First-principles data

We ran PET-OMAD-S (machine-learned potential) on L12 AuTi3 and found that its atomic volume is 16 Å³/atom. When it is measured, the volume is 17.83 Å³/atom (diffraction).
When hexagonal close-packed Ta is calculated with DFT-PBEsol, the atomic volume is 18 Å³/atom. Experimentally, Ta (P-421m) has a volume of 18.41 Å³/atom (diffraction).
When InAgO [Pma2] (+1.6% uniaxial strain along [010]) is calculated with rev-vdW-DF2, the atomic volume is 19 Å³/atom.
We ran DFT-PBEsol on SnSrHfTiO6 [Pmm2] and found that its atomic volume is 13 Å³/atom.
When Zr2HF [P-4m2] (at 6 GPa) is calculated with DFT-PBE, the atomic volume is 14 Å³/atom.
We ran DFT-PBEsol on Al3NPAs [P3m1] (+1% biaxial strain in the (0001) plane) and found that its atomic volume is 18 Å³/atom.
When alpha-quartz SiO2 (+1% biaxial strain in the (0001) plane) is calculated with PET-OMAD-S+D3(BJ) (machine-learned potential), the atomic volume is 13 Å³/atom. Experimentally, unstrained SiO2 (P3221) has a volume of 12.54 Å³/atom (diffraction).
We ran TPSS on rock-salt ZrN [Fm-3m] and found that its atomic volume is 12 Å³/atom. Measurements on it find a volume of 11.99 Å³/atom (diffraction).
When Ni4Zn3Si3 [Pm] is calculated with DFT (LDA), the atomic volume is 12 Å³/atom.
We ran DFT-PBEsol on body-centered cubic V (at 5 GPa) and found that its atomic volume is 13 Å³/atom. When V (Im-3m) at ambient pressure is measured, the volume is 13.86 Å³/atom (diffraction).
We ran PBE+D3(BJ) on yuanjiangite (AuSn) and found that its atomic volume is 23 Å³/atom. Measurements on AuSn (P63/mmc) find a volume of 22.35 Å³/atom (diffraction).
When Mn2ZnGe2O7 [P-42_1m] is calculated with PBE+U, the atomic volume is 13 Å³/atom.